Computed values

Crystal, Functional, Remark, Highest phonon wavenumber at q = 0 (without LO–TO splitting) [cm-1], observed
wolframite-type MoNiO₄, hybrid DFT (HSE06), not the ground state; without LO-TO splitting, 898, "highest zone-centre phonon 852 cm⁻¹ (polycrystal, 295 K, Raman spectroscopy)"